Calculated properties

Task: estimate the PBEsol result for trigonal Ir₂LaMgGe₂ (space group P3̄m1, trigonal).
Answer: mean density of states in a window of roughly ±0.2 eV centred on EF 0.498 states/eV per atom, shear modulus (VRH average) 59.30 GPa, modulus of elasticity (Hill average) 152.9 GPa, single-crystal elastic constant C11 238.2 GPa, single-crystal elastic constant C12 90.96 GPa and single-crystal elastic constant C13 71.81 GPa

Q: What does PBEsol give for orthorhombic Fe₃Se (space group Cmcm, orthorhombic)?
A: The mean density of states in a window of roughly ±0.2 eV centred on EF is 0.911 states/eV per atom, the near-EF spin polarization is -21.11 %, the shear modulus (VRH average) is 56.79 GPa, the modulus of elasticity (Hill average) is 150.9 GPa, the maximum site-projected spin moment is 2.702 Bohr magnetons and the Poisson's ratio (Hill) is 0.329.

Task: estimate the HSE06 result for cubic InHf₃ (space group Pm3̄n, cubic).
Answer: mean density of states in a window of roughly ±0.2 eV centred on EF 0.590 states/eV per atom

Q: What does LDA give for rhombohedral Mn₃Nb₂Ge (space group R3̄m, rhombohedral)?
A: The mean density of states in a window of roughly ±0.2 eV centred on EF is 1.137 states/eV per atom, the near-EF spin polarization is 52.81 % and the maximum site-projected spin moment is 1.010 Bohr magnetons.

Task: estimate the SCAN result for cubic CoPtSi (space group F4̄3m, cubic).
Answer: mean density of states in a window of roughly ±0.2 eV centred on EF 0.391 states/eV per atom and average Fermi velocity 7.381 10⁵ m/s

Task: estimate the PBEsol result for B20 MnGe (at a pressure of 15 GPa).
Answer: mean density of states in a window of roughly ±0.2 eV centred on EF 0.731 states/eV per atom, near-EF spin polarization -35.86 % and maximum site-projected spin moment 1.027 Bohr magnetons
In the lab, MnGe (P213) shows an ordered moment of 1.81 μB (for Mn, in a model of a helix of constant moment, at 1.8 K, by neutron diffraction, on a powder).

Q: What does r2SCAN give for orthorhombic Pb₃Ge₃Si₂ (space group Pmm2, orthorhombic)?
A: The mean density of states in a window of roughly ±0.2 eV centred on EF is 0.128 states/eV per atom.

Q: What does mBEEF give for trigonal ZrHf₂Se₂Te₄ (space group P3m1, trigonal) (uniaxial strain ∥ [112̄0]: -1.6%)?
A: The mean density of states in a window of roughly ±0.2 eV centred on EF is 0.172 states/eV per atom.

Q: What does r2SCAN+D4 give for tetragonal LaO₂ (space group I4/mmm, tetragonal)?
A: The mean density of states in a window of roughly ±0.2 eV centred on EF is 0.391 states/eV per atom and the average Fermi velocity is 5.480 10⁵ m/s.

Q: What does OFR2 give for tetragonal AlZn₂V (space group P4/mmm, tetragonal) (in the unit cell of NbZn₂Al)?
A: The mean density of states in a window of roughly ±0.2 eV centred on EF is 0.345 states/eV per atom and the average Fermi velocity is 4.332 10⁵ m/s.

Q: What does HSE06 give for cubic Te (space group Pm3̄m, cubic) (at a pressure of 4.5 GPa)?
A: The mean density of states in a window of roughly ±0.2 eV centred on EF is 0.471 states/eV per atom and the average Fermi velocity is 18.00 10⁵ m/s.

Task: estimate the HSE06 result for β-Sn (+3% strain along [110], no Poisson relaxation).
Answer: mean density of states in a window of roughly ±0.2 eV centred on EF 0.437 states/eV per atom and average Fermi velocity 13.93 10⁵ m/s

Task: estimate the TPSS result for orthorhombic CrReB₂ (space group Amm2, orthorhombic).
Answer: mean density of states in a window of roughly ±0.2 eV centred on EF 0.601 states/eV per atom and average Fermi velocity 4.287 10⁵ m/s

Task: estimate the HISS result for tetragonal PdPtAgTa (space group I4̄m2, tetragonal) (in the unit cell of TaRhPtPd).
Answer: mean density of states in a window of roughly ±0.2 eV centred on EF 0.680 states/eV per atom and average Fermi velocity 2.727 10⁵ m/s

Q: What does vdW-DF give for tetragonal CuNi₃ (space group P4/mmm, tetragonal)?
A: The mean density of states in a window of roughly ±0.2 eV centred on EF is 1.290 states/eV per atom, the average Fermi velocity is 2.344 10⁵ m/s, the near-EF spin polarization is -72.24 % and the maximum site-projected spin moment is 0.606 Bohr magnetons.

Q: What does LDA (VWN) give for YTi2Ga4 (space group I4/mmm) (remark: doubtful: the average over energy may be far from the value at the Fermi level itself, and can even change the other way)?
A: The mean density of states in a window of roughly ±0.2 eV centred on EF is 0.824 states/eV per atom.